NaHCl$_{2}$ (Pnnm, orthorhombic), +3% uniaxial deformation along [010] by DFT-HSE06 => cell parameter a 5.817 Å, unit-cell parameter b 7.157 Å, density 1.813 g/cm^3, avg. NN distance r$_{NN}$ 1.875 Å, distance from chlorine to the closest atom in its first coordination shell 1.550 Å, longest Cl bond length in the first coordination shell 1.550 Å
Rb$_{3}$CrTe$_{4}$ (I$\bar{4}$3m, cubic) by DFT-r2SCAN => cell parameter a 8.748 Å, density 4.062 g/cm^3, avg. NN distance r$_{NN}$ 2.919 Å, distance from chromium to the closest atom in its first coordination shell 2.527 Å, longest Cr bond length in the first coordination shell 2.527 Å
Pd$_{2}$AlSn (P2$_{1}$/c, monoclinic) by DFT-r2SCAN => cell parameter a 7.037 Å, unit-cell parameter b 6.609 Å, unit-cell edge length c 5.971 Å, density 8.576 g/cm^3, avg. NN distance r$_{NN}$ 2.562 Å, lattice parameter β (conventional cell) 90.16 deg
LiLaTe2 (R-3m) by DFT-PBEsol => cell parameter a 4.496 Å, unit-cell edge length c 20.77 Å, density 5.495 g/cm^3, avg. NN distance r$_{NN}$ 3.090 Å
scheelite-type strontium tungstate by DFT-HSE06 => cell parameter a 5.457 Å, unit-cell edge length c 12.01 Å, density 6.231 g/cm^3, avg. NN distance r$_{NN}$ 1.920 Å, distance from strontium to the closest atom in its first coordination shell 2.595 Å, longest Sr bond length in the first coordination shell 2.636 Å; vs expt.: a = 5.408 Å (X-ray powder diffraction), density = 6.354 g/cm³ (scheelite)
Sc$_{2}$VPO$_{8}$ (I$\bar{4}$m2, tetragonal) by DFT-HSE06 => cell parameter a 6.710 Å, unit-cell edge length c 5.939 Å, density 3.724 g/cm^3, avg. NN distance r$_{NN}$ 1.705 Å, distance from vanadium to the closest atom in its first coordination shell 1.688 Å, longest V bond length in the first coordination shell 1.688 Å
Mg$_{3}$Sn$_{4}$GeO$_{8}$ (Pm, monoclinic) by rev-vdW-DF2 => cell parameter a 6.307 Å, unit-cell parameter b 3.376 Å, unit-cell edge length c 12.20 Å, density 4.792 g/cm^3, avg. NN distance r$_{NN}$ 2.041 Å, lattice parameter β (conventional cell) 93.14 deg
Mg$_{2}$ZnAs$_{2}$ (Ibam, orthorhombic), +1.5% uniaxial deformation along [001] by DFT-r2SCAN => cell parameter a 6.471 Å, unit-cell parameter b 10.88 Å, unit-cell edge length c 5.613 Å, density 4.434 g/cm^3, avg. NN distance r$_{NN}$ 2.588 Å, distance from arsenic to the closest atom in its first coordination shell 2.535 Å
Pb$_{4}$Ge$_{7}$C$_{5}$ (Pm, monoclinic), at 10 GPa by DFT-r2SCAN => cell parameter a 5.308 Å, unit-cell parameter b 3.109 Å, unit-cell edge length c 16.71 Å, density 8.416 g/cm^3, avg. NN distance r$_{NN}$ 2.038 Å, distance from carbon to the closest atom in its first coordination shell 1.422 Å
B$_{2}$Al$_{5}$As$_{4}$Sb$_{3}$ (R3m, rhombohedral) by DFT-r2SCAN => cell parameter a 3.990 Å, unit-cell edge length c 69.39 Å, density 4.278 g/cm^3, avg. NN distance r$_{NN}$ 2.395 Å
A15 V3Pd (Pm-3n), +1.5% uniaxial strain along [111] by DFT-r2SCAN => cell parameter a 4.788 Å, density 7.844 g/cm^3, avg. NN distance r$_{NN}$ 2.462 Å, distance from vanadium to the closest atom in its first coordination shell 2.394 Å, longest V bond length in the first coordination shell 2.969 Å, ⟨ε$_{⊥}$⟩ -0.520 %; vs expt.: unstrained V3Pd (Pm-3n): a = 4.828 Å (diffraction)
NpNi$_{2}$Ge$_{2}$ (I4/mmm, tetragonal) by DFT-PBEsol => cell parameter a 3.973 Å, unit-cell edge length c 9.821 Å, density 10.70 g/cm^3, avg. NN distance r$_{NN}$ 2.478 Å; vs expt.: c = 9.556 Å (ThCr2Si2 type)
VSn$_{2}$TaTe$_{7}$Se (Pm, monoclinic), at 4 GPa by r2SCAN+D3(BJ) => cell parameter a 7.203 Å, unit-cell parameter b 3.683 Å, unit-cell edge length c 11.84 Å, density 7.630 g/cm^3, avg. NN distance r$_{NN}$ 2.692 Å, distance from tantalum to the closest atom in its first coordination shell 2.732 Å
Pb$_{2}$CdS$_{3}$ (I4/mmm, tetragonal) by DFT-r2SCAN => cell parameter a 4.166 Å, unit-cell edge length c 17.26 Å, density 6.908 g/cm^3, avg. NN distance r$_{NN}$ 2.680 Å
KLiZnO$_{2}$ (C2/m, monoclinic) by DFT-r2SCAN => cell parameter a 10.77 Å, unit-cell parameter b 3.335 Å, unit-cell edge length c 8.208 Å, density 3.735 g/cm^3, avg. NN distance r$_{NN}$ 2.117 Å, lattice parameter β (conventional cell) 120.1 deg
RhNi2Cu2Al5 (P4mm) by DFT-r2SCAN => cell parameter a 2.940 Å, unit-cell edge length c 14.47 Å, density 6.403 g/cm^3, avg. NN distance r$_{NN}$ 2.514 Å, distance from nickel to the closest atom in its first coordination shell 2.468 Å, longest Ni bond length in the first coordination shell 2.940 Å
SiBiTe$_{3}$ (R$\bar{3}$, rhombohedral) by HSE06+D3 => cell parameter a 7.278 Å, unit-cell edge length c 22.07 Å, density 6.099 g/cm^3, avg. NN distance r$_{NN}$ 2.598 Å; vs expt.: a = 7.27, c = 21.343 Å (powder X-ray diffraction)
CdNb$_{2}$O$_{6}$ (cadmium metaniobate) (C2/m, monoclinic) by DFT-r2SCAN => cell parameter a 9.996 Å, unit-cell parameter b 3.787 Å, unit-cell edge length c 7.058 Å, density 5.427 g/cm^3, avg. NN distance r$_{NN}$ 1.904 Å, lattice parameter β (conventional cell) 115.4 deg; vs expt.: CdNb2O6 (Pbcn): density = 5.93 g/cm³ (single crystal, 290 K)
Sn2Ge2SSe3 (I4/mmm), at 3 GPa by DFT-r2SCAN => cell parameter a 5.684 Å, unit-cell edge length c 11.41 Å, density 5.870 g/cm^3, avg. NN distance r$_{NN}$ 2.818 Å, distance from sulfur to the closest atom in its first coordination shell 2.779 Å, longest S bond length in the first coordination shell 2.842 Å
Ni$_{5}$CuGa$_{4}$ (P4/mmm, tetragonal), biaxial ε$_{∥}$ = -1.6%, (001) plane by DFT-r2SCAN => cell parameter a 2.834 Å, unit-cell edge length c 14.51 Å, density 9.061 g/cm^3, avg. NN distance r$_{NN}$ 2.464 Å, distance from nickel to the closest atom in its first coordination shell 2.432 Å, longest Ni bond length in the first coordination shell 2.957 Å
Cs3AlF6 (I4/mmm) by DFT-HSE06 => cell parameter a 6.489 Å, unit-cell edge length c 9.906 Å, density 4.297 g/cm^3, avg. NN distance r$_{NN}$ 2.158 Å
TiCoNiZn (F$\bar{4}$3m, cubic) by DFT-r2SCAN => cell parameter a 5.780 Å, density 7.941 g/cm^3, avg. NN distance r$_{NN}$ 2.503 Å
BaIrIn$_{2}$ (Cmcm, orthorhombic) by DFT-r2SCAN => cell parameter a 4.490 Å, unit-cell parameter b 11.64 Å, unit-cell edge length c 8.054 Å, density 8.822 g/cm^3, avg. NN distance r$_{NN}$ 2.884 Å, distance from indium to the closest atom in its first coordination shell 2.800 Å; vs expt.: a = 4.433, b = 11.513, c = 8.06 Å (diffraction, on the paper's own axes)
AgNCO (Cmcm, orthorhombic), at 2 GPa by r2SCAN+D3(BJ) => cell parameter a 3.322 Å, unit-cell parameter b 11.10 Å, unit-cell edge length c 5.813 Å, density 4.643 g/cm^3, avg. NN distance r$_{NN}$ 1.435 Å, distance from oxygen to the closest atom in its first coordination shell 1.241 Å; vs expt.: AgNCO (Cmcm): a = 3.88, b = 10.752, c = 5.804 Å (crystal structure redetermination, on the paper's own axes); AgNCO (orthorhombic, Cmcm) at ambient pressure: density = 4.107 g/cm³ (single crystal, X-ray density, X-ray diffraction)
BaSrCaFeO6 (P42/mmc) by DFT-PBEsol => cell parameter a 5.716 Å, unit-cell edge length c 8.084 Å, density 5.241 g/cm^3, avg. NN distance r$_{NN}$ 2.071 Å
In4Te3 (Pnnm) by DFT-r2SCAN => cell parameter a 12.99 Å, unit-cell parameter b 16.00 Å, unit-cell edge length c 4.472 Å, density 6.018 g/cm^3, avg. NN distance r$_{NN}$ 2.888 Å, distance from indium to the closest atom in its first coordination shell 2.801 Å; vs expt.: a = 12.756, b = 15.63, c = 4.441 Å (diffraction, on the paper's own axes)
Ni$_{3}$Al$_{5}$ (C2/m, monoclinic), biaxial ε$_{∥}$ = -1.5%, (001) plane by DFT-r2SCAN => cell parameter a 10.37 Å, unit-cell parameter b 2.766 Å, unit-cell edge length c 8.782 Å, density 5.081 g/cm^3, avg. NN distance r$_{NN}$ 2.447 Å, distance from nickel to the closest atom in its first coordination shell 2.431 Å
NiAs-type ScTe (P63/mmc) by DFT-r2SCAN => cell parameter a 4.142 Å, unit-cell edge length c 6.930 Å, density 5.565 g/cm^3, avg. NN distance r$_{NN}$ 2.953 Å, distance from scandium to the closest atom in its first coordination shell 2.953 Å, longest Sc bond length in the first coordination shell 2.953 Å; vs expt.: a = 4.122, c = 6.735 Å (NiAs type), density = 5.65 g/cm³ (hexagonal, 298 K)
Sc$_{4}$PtNi$_{2}$Al (R$\bar{3}$m, rhombohedral), biaxial ε$_{∥}$ = -0.5%, (0001) plane by DFT-r2SCAN => cell parameter a 4.549 Å, unit-cell edge length c 22.92 Å, density 6.297 g/cm^3, avg. NN distance r$_{NN}$ 2.739 Å, distance from scandium to the closest atom in its first coordination shell 2.687 Å, longest Sc bond length in the first coordination shell 3.212 Å
FePt2Ni (P4/mmm) by DFT-r2SCAN => cell parameter a 3.855 Å, unit-cell edge length c 3.641 Å, density 15.49 g/cm^3, avg. NN distance r$_{NN}$ 2.651 Å, distance from nickel to the closest atom in its first coordination shell 2.651 Å, longest Ni bond length in the first coordination shell 2.726 Å; vs expt.: a = 3.871, c = 3.635 Å (ferronickelplatinum), density = 15.39 g/cm³ (ferronickelplatinum)
trirutile Cr$_{2}$TeO$_{6}$, FM state by DFT-r2SCAN => cell parameter a 4.552 Å, unit-cell edge length c 9.057 Å, density 5.797 g/cm^3, avg. NN distance r$_{NN}$ 1.939 Å; vs expt.: Cr2TeO6 (P42/mnm): a = 4.545, c = 8.995 Å (4 K, neutron powder diffraction)
cabriite (Pd$_{2}$CuSn) by DFT-r2SCAN => cell parameter a 3.965 Å, unit-cell parameter b 7.872 Å, unit-cell edge length c 7.922 Å, density 10.61 g/cm^3, avg. NN distance r$_{NN}$ 2.746 Å; vs expt.: a = 3.94 Å (X-ray powder diffraction, on the paper's own axes), density = 10.7 g/cm³ (cabriite, calculated from measured cell, X-ray)